We ran DFT-r2SCAN on Au4In2Sb [R-3m] (remark: doubtful: it relaxed to a cell whose proportions differ from the given one's by over 8%) and found that its formation energy per atom is -0.09 eV atom⁻¹.
We ran DFT-HSE06 on a Ti-on-Ta substitution (site 1 of 2) in Ta3AlB8 [P6/mmm] (1 in 12) and found that its density of states within about 0.4 eV of the Fermi energy is 0.214 states/eV per atom.
We ran PET-MAD-S 1.6+D3(BJ) (machine-learned potential) on a Ga-on-Hg substitution (site 3 of 4) in CdHg2Te3 [Pm] (1 in 8) and found that its substitution energy is -0.42 eV.
We ran DFT-r2SCAN on TiTa8 [I4/mmm] and found that its lattice parameter along the a axis is 9.886 Å, its lattice parameter c is 3.301 Å, its density ρ is 15.39 g/cm^3, its mean NN distance is 2.848 Å and its shortest nearest-neighbor distance is 2.844 Å.
We ran DFT-HSE06 on Ga2BAs2Sb [Imm2] and found that its VRH shear modulus G is 58.10 GPa, its VRH Young's modulus is 140.8 GPa, its Poisson's ratio νH in the Hill approximation is 0.212, its longitudinal wave speed cL in a polycrystal is 5.359 km/s, its transverse acoustic velocity vT in polycrystalline form is 3.240 km/s and its Debye temperature (elastic) is 385.9 K.
When the (100) surface of Ag2AlBO4 [I-4] (9.6 Å film) is calculated with r2SCAN+rVV10, the CBM depth below vacuum is 4.31 eV.
We ran HISS on YO2(010) [C2/m] (7.4 Å film) and found that its VBM depth below vacuum is 5.66 eV.
We ran DFT-PBEsol on the (0001) surface of Hf6In2N [P-3m1] (5.1 Å film) and found that its density of states within about 0.2 eV of the Fermi energy is 1.016 states/eV per atom.
When In2CS [R-3m] is calculated with PET-OMat-S (machine-learned potential), the atomic volume is 17.3 Å³/atom.
We ran DFT-HSE06 on a neutral Hf-on-Ru antisite (next to 6 Hf, 6 Ru and 2 Ta) in Hf5TaRu6 [Immm] (24-atom cell, from the pure elements) (remark: doubtful: it includes the strain energy of another functional's geometry) and found that its E_f is 3.28 eV.
When W3Ir [Pm-3n] is calculated with PET-OMat-S (machine-learned potential), the formation energy per atom is 0.00 eV atom⁻¹.
We ran DFT-r2SCAN on the (11-20) surface of Sc3C [R-3m] (8.2 Å film) and found that its mean NN distance is 2.403 Å, its height difference between the highest and lowest nuclei in the film is 6.551 Å and its shortest nearest-neighbor distance is 2.111 Å.
We ran DFT-HSE06 on a Te-on-S substitution (next to 2 Ag and 2 Ge) in Ag2GeS3 [Cm] (1 in 18) and found that its calculated maximum gap around the Fermi energy is 1.597 eV and its calculated energy gap between occupied and unoccupied states is 1.597 eV. In experiments on undoped Ag2GeS3 (Cmc21), the band gap is 1.98 eV (optical absorption edge).
We ran r2SCAN+D3(BJ) on YAuO2 [R-3m] and found that its formation energy per atom is -2.46 eV atom⁻¹.
We ran GW (G0W0@PBEsol) on Sb substituting for Bi (site 1 of 2) in BiS2 [C2/m] (1 in 12) and found that its calculated maximum gap around the Fermi energy is 1.403 eV and its calculated energy gap between occupied and unoccupied states is 1.403 eV. When BiS2 (monoclinic high-pressure phase, C2/m) is measured, the band gap is 1.1 eV (powder, UV-Vis-NIR spectroscopy).
We ran DFT (LDA) on a neutral missing Cd atom (site 3 of 4) in Cd4Zn3Te7 [Imm2] (28-atom cell) and found that its calculated maximum gap around the Fermi energy is 0.740 eV and its calculated energy gap between occupied and unoccupied states is 0.000 eV.
We ran optB88-vdW on CoNi2InSb [P-6m2] and found that its density of states within about 0.2 eV of the Fermi energy is 0.933 states/eV per atom.
We ran DFT-r2SCAN on an As-on-Ge substitution in Ti2PtNiGe2 [P-4m2] (1 in 8) and found that its lattice parameter along the a axis is 4.067 Å, its lattice parameter c is 5.875 Å, its average distance from the dopant site to its 10 nearest neighbors is 2.751 Å and its ΔV_atom/V_atom is 0.041 %.
When AuCu2Zn [I-4m2] is calculated with MACE-MPA-0 (machine-learned potential), the VRH shear modulus G is 36.96 GPa, the VRH Young's modulus is 101.0 GPa, the elastic stiffness c11 is 151.3 GPa, the elastic stiffness c12 is 116.4 GPa, the elastic stiffness c13 is 111.6 GPa and the elastic stiffness c33 is 151.9 GPa.
When Ni8Cu2Au [C2/m] is calculated with DFT-r2SCAN, the calculated bandgap is 0.00 eV.
When a Nb-on-Ti substitution (site 1 of 5) in Ti5Ta3N4 [P4mm] (1 in 20) is calculated with DFT-HSE06, the substitution energy is 0.26 eV.
We ran DFT-r2SCAN on a Pb-on-Zn substitution in β-ZnMoO4 (1 in 8) and found that its lattice parameter along the a axis is 4.767 Å, its cell length b is 5.819 Å, its lattice parameter c is 4.913 Å, its average distance from the dopant site to its 6 nearest neighbors is 2.385 Å and its ΔV_atom/V_atom is 4.206 %.
We ran DFT (LDA) on the (11-20) surface of LiLuTe2 [P-3m1] (4.2 Å film) and found that its CBM depth below vacuum is 4.25 eV.
We ran DFT-PBEsol on Pb5Se5S [C2/m] and found that its formation energy per atom is -0.38 eV atom⁻¹.